First-principles data

Q: What does r2SCAN+U give for FeCrO₄F (space group C2/c)?
A: The shear modulus is 34.0 GPa, the elastic modulus is 81.0 GPa, the Poisson's ratio (μ) is 0.19, the volumetric mass density is 3.43 g/cc, the modulus of hydrostatic compression is 29.1 GPa and the A_U is 3.4.

Q: What does r2SCAN+rVV10 give for Zr3Sn2S8 (space group C2/m)?
A: The shear modulus is 20.6 GPa, the elastic modulus is 54.5 GPa, the Poisson's ratio (μ) is 0.32, the volumetric mass density is 4.02 g/cc, the modulus of hydrostatic compression is 50.8 GPa and the A_U is 1.4.

Q: What does DFT (r2SCAN) give for Y₅Pd₂Al₄ (space group Pbam)?
A: The shear modulus is 40.6 GPa, the elastic modulus is 103 GPa, the Poisson's ratio (μ) is 0.27, the volumetric mass density is 5.13 g/cc, the modulus of hydrostatic compression is 75.4 GPa and the A_U is 0.39.

Q: What does DFT (r2SCAN) give for SrPdIn₂Ge (space group I4mm)?
A: The shear modulus is 29.0 GPa, the elastic modulus is 76.0 GPa, the Poisson's ratio (μ) is 0.31, the volumetric mass density is 6.98 g/cc, the modulus of hydrostatic compression is 65.0 GPa and the A_U is 0.20.

Task: estimate the DFT (r2SCAN) result for Sr₃Pd₄Al₄ (space group Immm).
Answer: shear modulus 31.3 GPa, elastic modulus 82.3 GPa, Poisson's ratio (μ) 0.32, volumetric mass density 5.72 g/cc, modulus of hydrostatic compression 74.2 GPa and A_U 1.0

Q: What does DFT (r2SCAN) give for ScNbW4 (space group F-43m)?
A: The shear modulus is 96.9 GPa, the elastic modulus is 254 GPa, the Poisson's ratio (μ) is 0.31, the volumetric mass density is 13.6 g/cc, the modulus of hydrostatic compression is 225 GPa and the A_U is 0.12.

Task: estimate the DFT (r2SCAN) result for SrNiZnGe₂ (space group I4̄m2).
Answer: shear modulus 44.4 GPa, elastic modulus 112 GPa, Poisson's ratio (μ) 0.26, volumetric mass density 6.39 g/cc, modulus of hydrostatic compression 78.6 GPa and A_U 0.15

Task: estimate the DFT (r2SCAN) result for rock-salt NbC (space group Fm-3m).
Answer: shear modulus 215 GPa, elastic modulus 524 GPa, Poisson's ratio (μ) 0.22, volumetric mass density 7.74 g/cc, modulus of hydrostatic compression 313 GPa and A_U 0.21
As measured, it has a shear modulus of 188 GPa (B1, 300 K), a Young's modulus of 580 GPa, a Poisson's ratio of 0.229, a density of 7.8 g/cm³ (298 K) and a bulk modulus of 307 GPa (initial value from lattice parameter compression, shock-based marker pressure scale, high-pressure X-ray diffraction).

Task: estimate the DFT (r2SCAN) result for ScTiAs (space group P4/nmm).
Answer: shear modulus 69.0 GPa, elastic modulus 173 GPa, Poisson's ratio (μ) 0.25, volumetric mass density 5.20 g/cc, modulus of hydrostatic compression 115 GPa and A_U 0.58

Q: What does DFT (r2SCAN) give for Zr₂Fe₂Ir₂GaAl (space group P4̄m2)?
A: The shear modulus is 61.6 GPa, the elastic modulus is 165 GPa, the Poisson's ratio (μ) is 0.34, the volumetric mass density is 10.4 g/cc, the modulus of hydrostatic compression is 172 GPa and the A_U is 1.1.

Task: estimate the DFT (r2SCAN) result for Na₃RuH₇ (space group P4₂/mnm).
Answer: shear modulus 19.1 GPa, elastic modulus 47.5 GPa, Poisson's ratio (μ) 0.24, volumetric mass density 2.50 g/cc, modulus of hydrostatic compression 30.7 GPa and A_U 0.21

Q: What does DFT (r2SCAN) give for Pd₄PtZn₅ (space group P4/mmm)?
A: The shear modulus is 64.4 GPa, the elastic modulus is 171 GPa, the Poisson's ratio (μ) is 0.33, the volumetric mass density is 11.3 g/cc, the modulus of hydrostatic compression is 168 GPa and the A_U is 0.86.

Task: estimate the DFT (r2SCAN) result for La2Ni3Si (space group Fmmm).
Answer: shear modulus 20.3 GPa, elastic modulus 56.8 GPa, Poisson's ratio (μ) 0.40, volumetric mass density 6.74 g/cc, modulus of hydrostatic compression 91.9 GPa and A_U 1.2

Task: estimate the DFT (r2SCAN) result for ErMgSn (space group I4/mmm).
Answer: shear modulus 42.8 GPa, elastic modulus 105 GPa, Poisson's ratio (μ) 0.23, volumetric mass density 6.90 g/cc, modulus of hydrostatic compression 63.6 GPa and A_U 0.63

Q: What does DFT (r2SCAN) give for MgGa2P2 (space group P63/mmc)?
A: The shear modulus is 49.3 GPa, the elastic modulus is 122 GPa, the Poisson's ratio (μ) is 0.24, the volumetric mass density is 3.90 g/cc, the modulus of hydrostatic compression is 76.7 GPa and the A_U is 0.20.

Q: What does r2SCAN+U give for Th2S3-type Ti₂O₃ (space group Pnma)?
A: The shear modulus is 137 GPa, the elastic modulus is 338 GPa, the Poisson's ratio (μ) is 0.23, the volumetric mass density is 5.17 g/cc, the modulus of hydrostatic compression is 208 GPa and the A_U is 0.14.
In the lab, it shows a bulk modulus of 296 GPa (powder, synchrotron X-ray diffraction in a diamond anvil cell). In the lab, Ti2O3 (trigonal, R-3c) shows a density of 4.6 g/cm³. In the lab, Ti2O3 (α-Al2O3 type, R-3c) shows a shear modulus of 94.51 GPa (296 K, Hill average of single-crystal constants, ultrasonic pulse) and a Poisson's ratio of 0.302 (296 K, Hill average of single-crystal constants, ultrasonic pulse).

Q: What does r2SCAN+rVV10 give for Pd₂CrO₆ (space group P1̄)?
A: The shear modulus is 46.2 GPa, the elastic modulus is 117 GPa, the Poisson's ratio (μ) is 0.26, the volumetric mass density is 5.97 g/cc, the modulus of hydrostatic compression is 50.6 GPa and the A_U is 8.3.

Task: estimate the DFT (r2SCAN) result for MnSiB (space group P2₁/m).
Answer: shear modulus 159 GPa, elastic modulus 381 GPa, Poisson's ratio (μ) 0.20, volumetric mass density 5.29 g/cc, modulus of hydrostatic compression 210 GPa and A_U 0.53

Q: What does r2SCAN+rVV10 give for C₁₀H₁₂N₂O₆SZn (space group C2/c)?
A: The shear modulus is 8.3 GPa, the elastic modulus is 22.1 GPa, the Poisson's ratio (μ) is 0.33, the volumetric mass density is 1.91 g/cc, the modulus of hydrostatic compression is 20.5 GPa and the A_U is 4.5.

Q: What does DFT (r2SCAN) give for CaAg₃O(PO₄)₃ (space group P2₁/m)?
A: The shear modulus is 24.1 GPa, the elastic modulus is 65.3 GPa, the Poisson's ratio (μ) is 0.35, the volumetric mass density is 4.32 g/cc, the modulus of hydrostatic compression is 63.0 GPa and the A_U is 1.9.

Task: estimate the DFT (r2SCAN) result for Sr3PtIn3 (space group C2/m).
Answer: shear modulus 17.0 GPa, elastic modulus 44.2 GPa, Poisson's ratio (μ) 0.30, volumetric mass density 6.13 g/cc, modulus of hydrostatic compression 37.2 GPa and A_U 1.4

Q: What does DFT (r2SCAN) give for Ba₃MgSn₂ (space group Ibam)?
A: The shear modulus is 12.2 GPa, the elastic modulus is 31.0 GPa, the Poisson's ratio (μ) is 0.27, the volumetric mass density is 4.60 g/cc, the modulus of hydrostatic compression is 21.4 GPa and the A_U is 1.4.

Q: What does DFT (r2SCAN) give for Pd₃AuO₆ (space group Cmmm)?
A: The shear modulus is 51.9 GPa, the elastic modulus is 142 GPa, the Poisson's ratio (μ) is 0.37, the volumetric mass density is 8.72 g/cc, the modulus of hydrostatic compression is 181 GPa and the A_U is 0.86.

Task: estimate the DFT (r2SCAN) result for Hf4PdPt3 (space group Pm).
Answer: shear modulus 55.4 GPa, elastic modulus 151 GPa, Poisson's ratio (μ) 0.36, volumetric mass density 15.7 g/cc, modulus of hydrostatic compression 178 GPa and A_U 2.5

Q: What does DFT (r2SCAN) give for Hf2FeCo2IrAl2 (space group P-4m2)?
A: The shear modulus is 96.5 GPa, the elastic modulus is 244 GPa, the Poisson's ratio (μ) is 0.26, the volumetric mass density is 11.4 g/cc, the modulus of hydrostatic compression is 172 GPa and the A_U is 0.18.

Task: estimate the DFT (r2SCAN) result for Fe₃Co₄Si (space group I4/mmm).
Answer: shear modulus 121 GPa, elastic modulus 305 GPa, Poisson's ratio (μ) 0.26, volumetric mass density 7.97 g/cc, modulus of hydrostatic compression 209 GPa and A_U 0.47

Q: What does DFT (r2SCAN) give for Ga₅As₃S₃ (space group Pmm2)?
A: The shear modulus is 30.5 GPa, the elastic modulus is 76.4 GPa, the Poisson's ratio (μ) is 0.25, the volumetric mass density is 4.42 g/cc, the modulus of hydrostatic compression is 50.9 GPa and the A_U is 1.1.

Q: What does DFT (r2SCAN) give for SD-Li₂PO₂N?
A: The shear modulus is 63.8 GPa, the elastic modulus is 156 GPa, the Poisson's ratio (μ) is 0.23, the volumetric mass density is 2.65 g/cc, the modulus of hydrostatic compression is 94.2 GPa and the A_U is 0.46.

Q: What does r2SCAN+rVV10 give for BaTe₂ (space group C2/m)?
A: The shear modulus is 15.6 GPa, the elastic modulus is 38.8 GPa, the Poisson's ratio (μ) is 0.24, the volumetric mass density is 5.61 g/cc, the modulus of hydrostatic compression is 24.4 GPa and the A_U is 3.4.

Task: estimate the DFT (r2SCAN) result for Sr5Mg4Ga (space group P4/mmm).
Answer: shear modulus 14.9 GPa, elastic modulus 36.7 GPa, Poisson's ratio (μ) 0.23, volumetric mass density 2.86 g/cc, modulus of hydrostatic compression 22.8 GPa and A_U 1.6

Q: What does DFT (r2SCAN) give for MgPt₆Ga₈ (space group R3̄)?
A: The shear modulus is 51.4 GPa, the elastic modulus is 138 GPa, the Poisson's ratio (μ) is 0.35, the volumetric mass density is 11.8 g/cc, the modulus of hydrostatic compression is 148 GPa and the A_U is 0.10.

Q: What does DFT (r2SCAN) give for Ti4WZn3 (space group P4/mmm)?
A: The shear modulus is 61.3 GPa, the elastic modulus is 159 GPa, the Poisson's ratio (μ) is 0.30, the volumetric mass density is 7.59 g/cc, the modulus of hydrostatic compression is 130 GPa and the A_U is 1.2.